Computed values

We ran PET-OMAD-S+D3(BJ) (machine-learned potential) on the (11-20) surface of Ga2AsSb [P3m1] (6.3 Å film) and found that its surface energy is 0.76 J m-2.
When neutral interstitial H (H_i) in zincblende Si0.5Ge0.5 [F-43m, No. 216] (54-atom supercell) is calculated with HSE06 hybrid DFT (remark: doubtful: the step to a band edge, which was taken from another method's bands, may not hold here), the calculated widest DOS gap near the Fermi level E_F is 0.380 eV and the calculated HOMO-LUMO gap is 0.000 eV. Experimentally, Si0.5Ge0.5 (alloy, amorphous) has an optical gap of 1.45 eV (film, hydrogenated a-Si,Ge:H, about 50 at.% Ge, glow discharge, Tauc plot).
We ran r2SCAN meta-GGA on the (001) surface of GdScO3 [Pnma] (8.2 Å film) (remark: doubtful: it includes the strain energy of another functional's geometry) and found that its surface energy is 1.51 J m-2.
When the rutile vanadium dioxide(001) surface [P42/mnm, No. 136] (thickness t = 4.1 Å) is calculated with revPBE (remark: doubtful: it includes the strain energy of another functional's geometry), the surface energy is 1.21 J m-2.
We ran PET-OMAD-S (machine-learned potential) on the (11-20) surface of CdSiCS [P3m1] (8.3 Å film) and found that its surface energy is 0.49 J m-2.
We ran GGA-PBEsol on a neutral Ge vacancy (VGe) in GeSiN2O [Cm, No. 8] (biaxially strained by -2.25% in the (100) plane (ordered-cell indices), supercell of 30 atoms) and found that its mean outward NN displacement Δr around the defect is 0.090 Å and its max. displacement of host atoms is 0.428 Å.
When Ag substituting for Si (site 2 of 2) in SnSi3O8 [Cmmm] (1 in 6) is calculated with GGA-PBEsol (remark: doubtful), the total spin moment per cell is 0.499 μ_B and the maximum site-projected spin moment is 0.164 μ_B.
We ran PBE+D3(BJ) on a Bi atom occupying a S lattice site (BiS) (site 2 of 2) in tungsten sulfoselenide [P-6m2, No. 187] (substitution level 1/12) and found that its calculated HOMO-LUMO gap is 0.000 eV.
We ran GGA-PBEsol on the CuCoSi4(11-20) surface [R-3m, No. 166] (thickness t = 7.7 Å) and found that its work function is 4.65 eV.
When ordered In1.5Al0.5O3 [R3, No. 146] is calculated with GGA-PBEsol, the electron effective mass m* is 0.20 m_e.
We ran GGA-PBEsol on Lu substituting for Ca in CsCaH3 [R-3m] (under -1% of biaxial strain in the (111) plane (on the ordered crystal's own axes), 1 in 7) (remark: doubtful: it includes the strain energy of another functional's geometry) and found that its substitutional energy is 0.08 eV.
We ran GGA-PBE on the ordered Rb0.5Na0.5Cl0.5I0.5(110) surface [P4mm, No. 99] (thickness t = 12.9 Å) and found that its surface energy is 0.09 J m-2.
When a neutral Te vacancy in Li3BaGaTe4 [P-43m] (36-atom cell) is calculated with GGA-PBEsol, the mean outward NN displacement Δr around the defect is 0.249 Å and the max. displacement of host atoms is 1.338 Å.
When a neutral O interstitial in CuMnSb [I-4m2] (24-atom cell, from the pure elements) is calculated with DFT-LDA (remark: doubtful: it includes the strain energy of another functional's geometry), the formation energy E_f is -1.22 eV.
When mullite-type Al4Bi2O9 is calculated with GGA-PBEsol, the a is 7.693 Å, the b lattice parameter is 8.151 Å and the lattice parameter c is 5.708 Å. In experiments on it, a = 7.72, b = 8.108, c = 5.703 Å (rotating-crystal X-ray diffraction, on the paper's own axes).
When InGa4AlN6 [P3m1] is calculated with HSE06@PBE, the calculated widest DOS gap near the Fermi level E_F is 2.026 eV and the calculated HOMO-LUMO gap is 2.026 eV.
We ran r2SCAN meta-GGA on the InScCdO4(11-20) surface [R3m, No. 160] (thickness t = 8.7 Å) and found that its conduction band minimum below the vacuum level is 3.64 eV.
We ran BLYP on the AlYN2(11-20) surface [R-3m, No. 166] (thickness t = 9.6 Å) and found that its calculated band-gap energy is 1.52 eV.
We ran GGA-PBEsol on ordered ZrGe0.5Si0.5O4 [I-4, No. 82] and found that its E_f is -2.95 eV/atom.
We ran GGA-PBEsol on neutral interstitial H (H_i) in Pd12Th3Hf [P-3m1, No. 164] (relative to the pure elements, supercell of 32 atoms) and found that its formation energy E_f is 0.48 eV.
We ran PET-MAD-S 1.6 (machine-learned potential) on ordered Hf0.25Zr0.5Ti0.25O2 [Pmm2, No. 25] and found that its volume per atom is 10.9 Å3/atom.
We ran DFT-LDA on a Sb atom occupying a S lattice site (SbS) (next to 3 Nb) in WNbS4 [P-6m2, No. 187] (25% Sb-doped) and found that its electronic DOS in a window of about ±0.4 eV centered on the Fermi energy is 0.235 states/eV per atom.
We ran GGA-PBE on Nb2Zr2Hf2C3N3 [Pm, No. 6] and found that its volume per atom is 12.0 Å3/atom.
When the ζ-diiron nitride(001) surface (thickness t = 7.1 Å) is calculated with GGA-PBEsol, the work function is 3.51 eV.